Computed values

With GGA-PBEsol, we obtain for the cadmium zinc tin oxide CdZnSnO₄ (Imma) a lattice constant a of 6.171 Å, a lattice constant b of 6.414 Å, a lattice constant c of 9.070 Å, a density of 6.670 g/cm³, a mean distance to the nearest neighbour of 2.055 Å and a shortest distance from Zn to its first shell of neighbours of 1.974 Å.
Calculations on Ge2SiN4 (Cc) (-4.5% biaxial strain in the (010) plane) with GGA-PBEsol yield a lattice constant a of 6.449 Å, a lattice constant b of 9.748 Å, a lattice constant c of 5.545 Å, a density of 5.361 g/cm³, a mean distance to the nearest neighbour of 1.758 Å and a shortest distance from Si to its first shell of neighbours of 1.720 Å.
Calculations on a free-standing 2D crystal of tungsten molybdenum sulfide W₂MoS₆ with GGA-PBEsol yield a lattice constant a of 3.145 Å, a lattice constant b of 16.34 Å, a mean distance to the nearest neighbour of 2.394 Å and a height between the outermost atoms of 3.131 Å.
Experiment gives unstrained GeFe2O4 (spinel, Fd-3m) a = 8.411 Å and a density of 5.51 g/cm³ (X-ray density, natural brunogeierite). With GGA-PBE, we obtain for brunogeierite (GeFe₂O₄) (-0.8% strain applied along the [111] axis) a lattice constant a of 8.448 Å, a density of 5.472 g/cm³, a mean distance to the nearest neighbour of 1.894 Å, a shortest distance from O to its first shell of neighbours of 1.802 Å, a longest distance from O to its first shell of neighbours of 1.802 Å and a mean transverse strain of 0.315 %.
Experimentally, AuMg (Pm-3m) has a = 3.266 Å (CsCl type (B2)). Calculations on CsCl-type AuMg with GGA-PBE yield a lattice constant a of 3.303 Å, a density of 10.19 g/cm³, a mean distance to the nearest neighbour of 2.861 Å, a shortest distance from Au to its first shell of neighbours of 2.861 Å and a longest distance from Au to its first shell of neighbours of 2.861 Å.
With GGA-PBE, we obtain for Y₂Ni₂In intermetallic (P4/mbm) a lattice constant a of 7.378 Å and a lattice constant c of 3.682 Å.
With r2SCAN meta-GGA, we obtain for SnGe3Te4 (C2/m) a lattice constant a of 14.23 Å, a lattice constant b of 4.294 Å, a lattice constant c of 7.462 Å, a density of 6.269 g/cm³, a mean distance to the nearest neighbour of 2.975 Å and a β of the conventional cell of 100.2 °.
Experiment gives CaHfO3 (Pnma) a = 5.733, b = 7.98, c = 5.57 Å (powder, X-ray diffraction, on the paper's own axes). Calculations on orthorhombic CaHfO₃ (Pnma) with DFT-LDA yield a lattice constant a of 5.662 Å, a lattice constant b of 7.849 Å, a lattice constant c of 5.473 Å, a density of 7.279 g/cm³, a mean distance to the nearest neighbour of 2.103 Å and a shortest distance from Hf to its first shell of neighbours of 2.054 Å.